r2SCAN+rVV10 predicts that tetragonal Hf2ON2 in No. 122 has a crystallographic density D_x of 10.42 g cm⁻³, an E_hull (compound itself excluded from the hull) of 165 meV per atom and an atomisation energy per atom of 7.53 eV per atom. Experiment gives ThMn2Si2 (I4/mmm) a volume of 16.97 Å³/atom (diffraction). r2SCAN predicts that tetragonal ThMn2Si2 in No. 139 has a volume per atom of 17.6 Å3/atom. HSE06 predicts that kesterite Cu2CdGeS4 in I-4 has a magnetic moment of 0.00 μB per atom. r2SCAN predicts that trigonal TiVAlN in No. 164 has a magnetic moment of 0.00 μB per atom. r2SCAN predicts that SrAuBi in P-6m2 has a magnetic moment of 0.00 μB per atom. DD-r2SCANH with spin-orbit coupling gives orthorhombic Ba2CdO3 in No. 63 a DD-r2SCANH minimum direct gap minus fundamental gap of 0.02 eV. r2SCAN+rVV10 gives LiPdCl3 in R3c a largest atomic magnetic moment of 1.00 μB, a magnetisation μ_0M of 0.00 T and an energy of the lowest non-ferromagnetic order relative to the ferromagnetic state of -177 meV per magnetic atom. r2SCAN+rVV10 gives cubic Cs2GeI6 in No. 225 a volume per atom of 41.3 Å3/atom.